crystal, space group, case, functional, result, experiment
Lu2Co2P2N, C2/m, (001)-oriented surface, r2SCAN, work function Φ 3.47 eV, -
CdI2-type ZrSe2, -, (0001)-oriented surface, r2SCAN+rVV10, E_vac − E_VBM 5.96 eV, "ZrSe2 (P-3m1): ionisation energy = 6.12 eV (single crystal, (001) face, photoemission)"